Simulation summary

MnLiGeO4 [Imma, #74]; r2SCAN+U; electrons per atom (filled shells, O 2p) 5.1; band centre from the valence band top (filled shells, O 2p) -3.92 eV
Gd3MnAlS7 (gadolinium manganese aluminum sulfide) [P63, #173]; r2SCAN meta-GGA; mean Bader charge (Gd) 1.97 e; mean Bader charge (Mn) 1.21 e; mean Bader charge (Al) 2.36 e; mean Bader charge (S) -1.35 e
Mg2NH [I41/amd, #141]; r2SCAN meta-GGA; nearest neighbours (Mg–H) 2.11 Å; nearest neighbours (Mg–N) 2.11 Å
Y8CS3 [R-3m, #166]; r2SCAN+rVV10; net magnetic moment 0.00 μB/atom
VCo4Ga3 [I4/mmm]; r2SCAN meta-GGA; volume 11.7 Å³/atom
CeIr2Zn20 [Fd-3m]; r2SCAN meta-GGA; sizes of spin moments (with spin-orbit coupling, Ce) 0.29 μB; net spin moment (with spin-orbit coupling) 0.26 μB per formula unit
In2AlMoO6 [R3]; r2SCAN+U; quadrupole coupling size (Mo) 0.195 MHz; highest NQR line (Mo) 0.058 MHz
VRbOF3 [Pbam, #55]; r2SCAN+U; elastic constant (C11) 45.3 GPa; elastic constant (C12) 23.2 GPa; elastic constant (C13) 21.2 GPa; elastic constant (C22) 40.4 GPa; elastic constant (C23) 18.0 GPa; elastic constant (C33) 141 GPa
intermetallic Fe2CoRh [P4/mmm, #123]; r2SCAN meta-GGA; reflectance (450 nm) 55 %; reflectance (550 nm) 52 %; reflectance (633 nm) 50 %; reflectance (650 nm) 50 %
CuZn2 [Cmcm]; r2SCAN meta-GGA; colour CIELAB (L*) 76; colour CIELAB (a*) 28; colour CIELAB (b*) -8; colour CIELAB (C*) 29
K2Cu2ThS4 (potassium copper thorium sulfide) [C2/m, #12]; r2SCAN shifted to the HSE06 gap; refractive index at long wavelengths 2.32; electronic permittivity 5.40; refractive index at 589 nm 2.49; birefringence at long wavelengths 0.227; birefringence at 589 nm 0.314; onset of direct absorption at 1 per μm 2.43 eV
intermetallic Y2Pd5Cu2Zn [P4/mbm, #127]; r2SCAN meta-GGA; interband ε2 (0.5 eV) 76; interband ε2 (0.75 eV) 54; interband ε2 (1 eV) 39; interband ε2 (1.25 eV) 31; interband ε2 (1.5 eV) 31; interband ε2 (2 eV) 22
intermetallic Ta3Ir4Al [P4/mmm, #123]; r2SCAN meta-GGA; states at the Fermi level per eV per atom of its element (Ta 5d) 0.91; states at the Fermi level per eV per atom of its element (Ir 5d) 0.32; states at the Fermi level per eV per atom of its element (Al 3p) 0.10
YTiF6 (yttrium titanium fluoride) [Immm, #71]; r2SCAN+U; effective density of valence states at 300 K 6.7e+20 per cm³
Bi2SmO4Br [P4/mmm, #123]; r2SCAN meta-GGA; field gradient Vzz (Bi) -21.1 ×10²¹ V/m²; field gradient's asymmetry (Bi) 0.00; quadrupole coupling size (Bi) 215 MHz; highest NQR line (Bi) 35.9 MHz; field gradient Vzz (O) 7.13 ×10²¹ V/m²; field gradient's asymmetry (O) 0.88
intermetallic YSc3Al8 [P3m1, #156]; r2SCAN meta-GGA; plasma frequency 3.90 eV; rms Fermi velocity 4.47 ×10⁵ m/s; resistivity times mean free path 15.6 ×10⁻¹⁶ Ω m²; lowest plasma frequency 3.82 eV; highest plasma frequency 4.06 eV; resistivity times mean free path along best axis 15.5 ×10⁻¹⁶ Ω m²
SrMgCuSi2 (strontium magnesium copper silicide) [I-4m2, #119]; r2SCAN meta-GGA; quadrupole coupling size (Mg) 3.98 MHz; highest NQR line (Mg) 1.19 MHz; field gradient Vzz (Cu) -1.14 ×10²¹ V/m²; field gradient's asymmetry (Cu) 0.00; quadrupole coupling size (Cu) 6.07 MHz; highest NQR line (Cu) 3.03 MHz
α-V2Zn3O8; HSE06 hybrid DFT; calculated least direct gap 4.40 eV; calculated band gap with spin-orbit coupling 4.33 eV; vs experimental value: band gap = 2.96 eV (powder, UV-vis absorption edge with integrating sphere)
SrCrN2 (strontium chromium nitride) [P21/c, #14]; r2SCAN meta-GGA; elastic constant (C11) 139 GPa; elastic constant (C12) 64.2 GPa; elastic constant (C13) 65.8 GPa; elastic constant (C22) 133 GPa; elastic constant (C23) 85.7 GPa; elastic constant (C33) 126 GPa
AgCu2PdF8 [C2/m]; HSE06 hybrid DFT; calculated least direct gap 0.86 eV
ThRu4B4 (thorium ruthenium boride) [I41/acd, #142]; r2SCAN meta-GGA; colour CIELAB (L*) 79; colour CIELAB (a*) 0.00; colour CIELAB (b*) 5; colour CIELAB (C*) 5
Pd6Ge2As [P-62m, #189]; r2SCAN meta-GGA; states at the Fermi level per eV per atom of its element (Pd 4d) 0.12; states at the Fermi level per eV per atom of its element (Ge 4s) 0.055; states at the Fermi level per eV per atom of its element (Ge 4p) 0.23; states at the Fermi level per eV per atom of its element (As 4s) 0.033; states at the Fermi level per eV per atom of its element (As 4p) 0.20
Nb3W2B6 [Cmmm]; r2SCAN meta-GGA; elastic constant (C11) 562 GPa; elastic constant (C12) 196 GPa; elastic constant (C13) 189 GPa; elastic constant (C22) 551 GPa; elastic constant (C23) 198 GPa; elastic constant (C33) 527 GPa
ZnSe (zinc selenide) [R3m, #160]; r2SCAN+SOC; valence spin splitting 0.00 meV; conduction spin splitting 0.00 meV